First-principles data

At the DFT (LDA) level, MoSe2Te2W (P-6m2) (+1.2% biaxial strain in the (0001) plane) shows a volume of 21.8 Å³/atom.
At the PET-OMAD-S+D3(BJ) (machine-learned potential) level, BiS3Sb (R3m) shows a volume of 23.2 Å³/atom.
Experiment gives unstrained PtSe2 (P-3m1) a volume of 20.18 Å³/atom (diffraction). According to DFT (LDA), 1T-PtSe2 (P-3m1) (+2.4% biaxial strain in the (0001) plane) has a volume of 19.7 Å³/atom.
At the r²SCAN+rVV10 level, GeSb2S4 (R3m) shows a volume of 23.3 Å³/atom.
According to optB88-vdW, HfSSe (R3m) has a volume of 23.7 Å³/atom.
According to DFT (PBEsol), CdSeTeZn (R3m) has a volume of 22.5 Å³/atom.
In experiments on unstrained CdTe (F-43m), the volume is 34.01 Å³/atom (diffraction). According to Stillinger-Weber (force field), wurtzite CdTe (P63mc) (+0.5% uniaxial strain along [1-100]) has a volume of 34.5 Å³/atom.
According to SevenNet-l3i5 (machine-learned potential), GeO6Zr2 (I4/mmm) has a volume of 10.8 Å³/atom.
At the MACE-MPA-0 (machine-learned potential) level, IrPtNi2Si4 (Pm) (+1% uniaxial strain along [001]) shows a volume of 13.7 Å³/atom.
According to PET-OMat-S (machine-learned potential), CrNiO6Ti2 (R3) (remark: not the ground state) has a volume of 10.7 Å³/atom.
At the PET-OMat-S (machine-learned potential) level, CuIr (R-3m) shows a volume of 13.4 Å³/atom.
According to PET-OMat-S (machine-learned potential), PdSi2Zr (P4/mmm) has a volume of 15.9 Å³/atom.
According to CHGNet 0.3.0 (machine-learned potential), CuIn2 (Amm2) (at 1.5 GPa) (remark: doubtful: it relaxed to a cell whose proportions differ from the given one's by over 8%) has a volume of 21.8 Å³/atom.
According to PET-MAD-S 1.6 (machine-learned potential), NTiW (Cm) has a volume of 12.0 Å³/atom.
According to DFT (PBE), Ba2O6ScTa (Pmm2) (+3% uniaxial strain along [100]) has a volume of 14.6 Å³/atom.
According to DFT (PBE), Au4CeSi2 (Cmmm) (-1.5% biaxial strain in the (100) plane) has a volume of 18.8 Å³/atom.
Measurements on SiZrO4 (I41/amd) find a volume of 10.88 Å³/atom (diffraction). At the SevenNet-0 (machine-learned potential) level, SiZrO4 (P-4m2) shows a volume of 10.5 Å³/atom.
Experiment gives BSc3Tl (Pm-3m) a volume of 18.47 Å³/atom (diffraction). At the MS2 level, BSc3Tl (Pm-3m) shows a volume of 20.5 Å³/atom.
At the SevenNet-l3i5 (machine-learned potential) level, O4SnTe (Cmmm) shows a volume of 13.7 Å³/atom.
According to DFT (PBEsol), C2VW (Pmm2) (+3% biaxial strain in the (001) plane) has a volume of 10.1 Å³/atom.
At the PET-OMAD-S (machine-learned potential) level, As2GaIn3Sb2 (R3m) shows a volume of 29.9 Å³/atom.
At the PET-OMat-S+D3(BJ) (machine-learned potential) level, Bi6TeSe5 (P3m1) (-1% biaxial strain in the (0001) plane) shows a volume of 29.7 Å³/atom.
At the DFT (PBEsol) level, GaInPSb (Pmm2) shows a volume of 27.4 Å³/atom.
At the rigid-ion Morse (force field) level, Mg2O5Zn3 (Imm2) (-0.75% biaxial strain in the (001) plane) shows a volume of 11.8 Å³/atom.
Experimentally, unstrained AsGa (F-43m) has a volume of 22.59 Å³/atom (diffraction). At the DFT (PBE) level, zinc-blende AsGa (+0.8% uniaxial strain along [110]) shows a volume of 23.8 Å³/atom.
According to DFT (PBEsol), CoNiPtRu (Pmm2) has a volume of 12.3 Å³/atom.
At the PET-OMat-S (machine-learned potential) level, O4TaTi (P-4m2) (at 8 GPa) shows a volume of 10.0 Å³/atom.
At the PET-MAD-S 1.6 (machine-learned potential) level, CsKWF6 (P42/mmc) shows a volume of 18.2 Å³/atom.
According to DFT (PBEsol), BaSrTi2O6 (Amm2) has a volume of 12.3 Å³/atom.
According to DFT (PBE), Al10MoNi (P312) (-1% biaxial strain in the (0001) plane) has a volume of 15.2 Å³/atom.
According to DFT (PBE), NbTaV2O8 (Pm) (+1% biaxial strain in the (001) plane) has a volume of 11.4 Å³/atom.
According to DFT (PBEsol), HfZr2GeO8 (Amm2) has a volume of 10.8 Å³/atom.